Fe7Co [R-3m]; HISS; DOS within ~0.2 eV of EF 0.226 states/eV per atom; spin polarization near the Fermi level -3.86 %; maximum local spin moment 3.391 μ_B
La2PdPt [Amm2]; PBEsol; νH 0.382; speed of sound (longitudinal, polycrystalline) 3.394 km/s; aggregate shear-wave velocity VS 1.484 km/s; θD^el 171.9 K
Hf2GaC [R-3m], -0.75% uniaxial strain along [11-20]; r²SCAN+SOC; DOS within ~0.2 eV of EF 0.261 states/eV per atom; mean Fermi velocity ⟨vF⟩ 6.676 10⁵ m/s
GaAl5PAs5 [P3m1], -2.4% biaxial strain in the (0001) plane; r2SCAN; V/N 22 Å^3/atom
ordered Ba1.5Sr0.5Au2Sn [C2]; SevenNet-l3i5 (machine-learned potential); formation energy from the elements -0.7 eV atom⁻¹
ordered Ga0.6Al0.4P0.6As0.4 [Imm2]; r2SCAN; mh* (harmonic average over directions) 0.259 m_0
Ba2SrO3 [Cmcm], at 6 GPa; DD-RSH-CAM; calculated energy band gap 5.2 eV
TiReSi [P-62m]; PET-OMAD-S (machine-learned potential); formation energy from the elements -0.8 eV atom⁻¹
Mn2NiPt9 [P-3m1], (0001)-plane biaxial strain: +0.8%; r2SCAN (remark: without LO-TO splitting); top zone-centre optical mode 211 1/cm
CrWPt10 [I4/mmm]; r2SCAN; calculated energy band gap 0.0 eV
hexagonal diamond Si [P63/mmc]; PET-OMAD-S (machine-learned potential); shear modulus (VRH average) 49.81 GPa; Young's modulus (Voigt–Reuss–Hill average) 125.1 GPa; elastic constant C11 157.7 GPa; elastic constant C12 57.97 GPa; elastic constant C13 37.96 GPa; elastic constant C33 186.2 GPa [measured: Si (Fd-3m): shear modulus = 66.2 GPa, Young's modulus = 160 GPa (roughly)]
CuAg2C3N3S3 [Cm]; PET-OMAD-S (machine-learned potential); incompressibility 38 GPa
NiCuTe [F-43m], (001)-plane biaxial strain: -2%; LDA; V/N 16 Å^3/atom
ZnPb2Br5Cl [Cm]; SCAN+rVV10; mh* (harmonic average over directions) 1.066 m_0
BaAl2S2Se2 [Cccm]; HSE06+BSE; refractive index at λ = 589 nm from the Bethe–Salpeter equation 2.333
ordered MgGeP1.5As0.5 [C2]; WC; mh* (harmonic average over directions) 0.239 m_0
MgCu2S2 [R-3m]; PET-OMAD-S (machine-learned potential); formation energy from the elements -0.6 eV atom⁻¹
CaRhCoP2 [I-4m2]; r2SCAN; DOS within ~0.2 eV of EF 0.448 states/eV per atom; spin polarization near the Fermi level 24.91 %; maximum local spin moment 1.107 μ_B
CoNiGeSi [Pmc2_1]; SevenNet-0 (machine-learned potential); lowest zone-center optical phonon frequency (negative if imaginary) 105.4 1/cm
Ba2Ag2CoO2Se2 [I4/mmm]; r²SCAN+SOC; magnetic moment per atom 0.3 Bohr magnetons per atom
ScZnGaO4 [Imma]; PBEsol; V/N 11 Å^3/atom
HfNbSe3Te [P3m1]; r²SCAN+rVV10; lattice parameter a 3.668 angstrom; c 12.78 angstrom; ρ 7.091 g cm⁻³; average nearest-neighbor distance 2.670 angstrom
Ca4ZnAl [P4/mmm]; r2SCAN; ρλ figure of merit for c-axis transport 15.66 10⁻¹⁶ Ω m²
CaZn2GaAl [I-4m2]; r2SCAN; lattice parameter a 4.082 angstrom; c 11.26 angstrom; ρ 4.734 g cm⁻³; average nearest-neighbor distance 2.642 angstrom